{"compound": "CeCo2Ge2", "space_group": "I4/mmm", "method": "HSE06", "magnetic moment [μB per atom]": 0.16}
{"compound": "rhombohedral Hf3Ti2C2N3", "space_group": "R-3m, No. 166", "system": "neutral nitrogen vacancy (next to 6 Hf), 40-atom cell", "method": "r2SCAN+SOC", "density of states within about 0.4 eV of the Fermi level [states/eV per atom]": 0.294}
{"compound": "monoclinic AgCo4MnTe5Se3", "space_group": "Cm, No. 8", "method": "r2SCAN", "density of states within about 0.4 eV of the Fermi level [states/eV per atom]": 0.303, "spin polarisation near the Fermi level [%]": 23.09, "largest spin moment on one atom [μB]": 4.026, "energy of mixing from AgCo4MnSe8 and AgCo4MnTe8 in the F-43m structure [meV/atom]": 20.88}
{"compound": "hexagonal La2Ni3Ge (11-20) surface", "space_group": "P-6m2, No. 187", "system": "8.2 Å film", "method": "PBEsol", "density of states within about 0.2 eV of the Fermi level [states/eV per atom]": 0.973}
{"compound": "monoclinic Hf3ZrC2N2", "space_group": "C2/m, No. 12", "method": "HSE06", "remark": "doubtful: it includes the strain energy of another functional's geometry", "formation energy [eV per atom]": -1.49}
{"compound": "orthorhombic lead dioxide", "space_group": "Pnma, No. 62", "system": "substitutional palladium impurity at the lead site, 1 in 8", "method": "PBEsol", "substitution energy [eV]": 1.69}
{"compound": "ZrTiI4", "space_group": "Cm", "method": "OFR2", "remark": "doubtful: it includes the strain energy of another functional's geometry", "formation energy [eV per atom]": -1.09}
{"compound": "orthorhombic calcium silicon nitride", "space_group": "Pna2_1, No. 33", "system": "substitutional carbon impurity at the nitrogen site (site 1 of 2), 1 in 16", "method": "vdW-DF-cx", "net spin moment of the cell [μB]": 1, "largest spin moment on one atom [μB]": 0.297}
{"compound": "rhombohedral CaYPTe", "space_group": "R3m, No. 160", "method": "MACE-MPA-0 (machine-learned potential)", "volume [Å³ per atom]": 27.4}
{"compound": "Na3InSb2", "space_group": "P21/c", "system": "Ge substituting for Sb (site 3 of 4), 1 in 16", "method": "r2SCAN+rVV10", "substitution energy [eV]": 1.44}
{"compound": "monoclinic Ba2Zr3O8 (110) surface", "space_group": "C2/m, No. 12", "system": "11.5 Å film", "method": "r2SCAN", "ionization energy [eV]": 5.23}
{"compound": "BaSrNCl", "space_group": "R3m", "method": "r2SCAN+D3(BJ)", "calculated widest gap near the Fermi level [eV]": 1.787, "calculated gap between filled and empty levels [eV]": 1.787}
{"compound": "monoclinic Ta2WV3C6", "space_group": "C2/m, No. 12", "system": "neutral tantalum vacancy, 24-atom cell", "method": "r2SCAN", "density of states within about 0.4 eV of the Fermi level [states/eV per atom]": 0.392}
{"compound": "monoclinic CdHg3Zn2Te6", "space_group": "Pm, No. 6", "system": "neutral mercury self-interstitial, 24-atom cell, from the pure elements", "method": "PBEsol", "formation energy [eV]": 1.52}
{"compound": "orthorhombic Sc2Nb2BiAs", "space_group": "Cmcm, No. 63", "method": "r2SCAN+rVV10", "density of states within about 0.4 eV of the Fermi level [states/eV per atom]": 0.658}
{"compound": "tetragonal Ag2InBSe4", "space_group": "I-4, No. 82", "method": "LAK", "remark": "doubtful: it includes the strain energy of another functional's geometry", "formation energy [eV per atom]": -0.36}
{"compound": "cubic LaYInGa", "space_group": "F-43m, No. 216", "method": "optB88-vdW", "remark": "doubtful: it includes the strain energy of another functional's geometry", "formation energy [eV per atom]": -0.53}
{"compound": "tetragonal MnPtCu2", "space_group": "P4/mmm, No. 123", "method": "PBEsol+DMFT", "largest lasting moment of a d shell in the paramagnet [μB]": 3.805, "largest instantaneous moment of a d shell [μB]": 3.909}
{"compound": "orthorhombic Ga5AlP5Sb", "space_group": "Pmm2, No. 25", "system": "neutral phosphorus vacancy (site 4 of 5), 24-atom cell", "method": "r2SCAN", "calculated gap between filled and empty levels [eV]": 0.000}
{"compound": "Pt2In3", "space_group": "P-3m1", "system": "Hf substituting for In (6-fold site), 1 in 18", "method": "PBEsol", "density of states within about 0.4 eV of the Fermi level [states/eV per atom]": 0.276}
{"compound": "4H-tin disulfide", "system": "substitutional copper impurity at the tin site, 1 in 8", "experiment": "undoped SnS2 (4-layer polytype, P63mc): band gap = 2.22 eV (optical absorption)", "method": "Hartree-Fock", "remark": "doubtful: the cells may be in different spin or electronic states, so their differences needn't come from the stated change", "calculated widest gap near the Fermi level [eV]": 3.144}
{"compound": "tetragonal TiTa2Ru4Al", "space_group": "P4/mmm, No. 123", "method": "PET-MAD-S 1.6 (machine-learned potential)", "formation energy [eV per atom]": -0.68}
{"compound": "monoclinic strontium tellurate (001) surface", "space_group": "C2/c, No. 15", "system": "4.1 Å film", "method": "HSE06", "ionization energy [eV]": 6.89}
{"compound": "monoclinic Si8CGe7", "space_group": "Cm, No. 8", "system": "neutral silicon vacancy (site 5 of 6), 32-atom cell", "method": "r2SCAN", "calculated gap between filled and empty levels [eV]": 0.000}
{"compound": "trigonal Y3Sc2InN6", "space_group": "P-3m1, No. 164", "method": "HSE06", "calculated widest gap near the Fermi level [eV]": 1.405, "calculated gap between filled and empty levels [eV]": 1.405}
{"compound": "orthorhombic HfWSi", "space_group": "Pnma, No. 62", "system": "substitutional niobium impurity at the hafnium site, 1 in 8", "method": "r2SCAN", "substitution energy [eV]": 0.71}
{"compound": "trigonal MgYNi2Ga2", "space_group": "P-3m1, No. 164", "method": "PBEsol+DMFT", "largest lasting moment of a d shell in the paramagnet [μB]": 0.043, "largest instantaneous moment of a d shell [μB]": 0.969, "mass enhancement of the quasiparticles": 1.151}
{"compound": "hexagonal CeCuAl", "space_group": "P-62m, No. 189", "method": "r2SCAN", "remark": "doubtful", "formation energy [eV per atom]": -0.36}
{"compound": "hexagonal Sc3Pt3CuGe2 (10-10) surface", "space_group": "P-62m, No. 189", "system": "17.0 Å film", "method": "HSE06", "density of states within about 0.2 eV of the Fermi level [states/eV per atom]": 0.385}
{"compound": "tetragonal Sc4BiTe3", "space_group": "I4/mmm, No. 139", "system": "substitutional manganese impurity at the bismuth site, 1 in 4", "method": "r2SCAN", "density of states within about 0.4 eV of the Fermi level [states/eV per atom]": 0.561}
{"compound": "tetragonal SrAu2Zn2", "space_group": "I4/mmm, No. 139", "system": "substitutional cadmium impurity at the zinc site, 10% Cd", "method": "LDA", "density of states within about 0.4 eV of the Fermi level [states/eV per atom]": 0.402}
{"compound": "trigonal ordered Zr0.2Ti0.8S2", "space_group": "P-3m1, No. 164", "system": "substitutional phosphorus impurity at the sulfur site (site 3 of 5), 1 in 30", "method": "HSE06+D3(BJ)", "calculated gap between filled and empty levels [eV]": 0.000, "calculated widest gap near the Fermi level [eV]": 0.323}